First-principles data

[LDA] inverse Heusler NiFe₂Si, at 15 GPa: magnetization M = 0.95 μ_B/atom; vs lab value: NiFe2Si (inverse Heusler, Hg2CuTi type, F-43m) at ambient pressure: saturation moment per atom 1.025 μB (SQUID magnetometry)